Computed values

formula, space group, system, measured, theory, remark, result
LaGdCuO4, I4mm, -, -, MACE-MPA-0 (machine-learned potential), -, bulk modulus 136 GPa
hexagonal tungsten mononitride, P-6m2, -, -, LDA (VWN)+SOC, -, calculated VBM–CBM gap 0.00 eV
ordered Hf0.25Zr0.75S2, Pmm2, -, -, revTPSS, -, calculated E_g (direct) 1.024 eV
PdPt2Ni, Pmmm, -3.6% uniaxial strain along [010], -, DFT (LDA), doubtful, energy relative to the unstrained structure 6.671 meV per atom; uniaxial stress (tension positive) -3.891 GPa
pyrochlore cadmium pyrotantalate, -, +3% biaxial strain in the (001) plane, unstrained Cd2Ta2O7 (Fd-3m): volume = 12.71 Å³/atom (diffraction), CHGNet 0.3.0 (machine-learned potential), -, mean atomic volume 13.6 Å³/atom
Hf2AlC3, P-3m1, -, -, SevenNet-l3i5 (machine-learned potential), -, bulk modulus 192 GPa
NaLiNb2O6, R3, "+2% biaxial strain in the (0001) plane, other dimensions held", -, DFT-PBEsol, -, energy relative to the unstrained structure 5.604 meV per atom; mean in-plane stress σ_∥ (positive = tensile) 4.146 GPa
InLiO, C2/m, at 8 GPa, -, DFT-r2SCAN, -, average DOS within approximately ±0.4 eV of the Fermi level 0.123 states/eV per atom
TaNb2Ru9, Cmmm, -, -, PET-OMat-S (machine-learned potential), without LO-TO splitting, highest-frequency Γ mode without LO–TO splitting 196 cm^-1
ordered Mg0.375Cd0.375Zn0.25O, Pmm2, +3% biaxial strain in the (001) plane, -, DFT-r2SCAN, -, electron band mass 0.23 m₀
ordered In0.25Ga0.75As0.5Sb0.5, Amm2, -, -, PET-OMat-S (machine-learned potential), -, bulk modulus 48 GPa
ZnGeN2, P-6m2, -, -, DFT (LDA), doubtful: it relaxed to a cell whose proportions differ from the given one's by over 8%, frequency of the lowest Γ-point optical mode (negative values denote imaginary frequencies) -302.5 cm^-1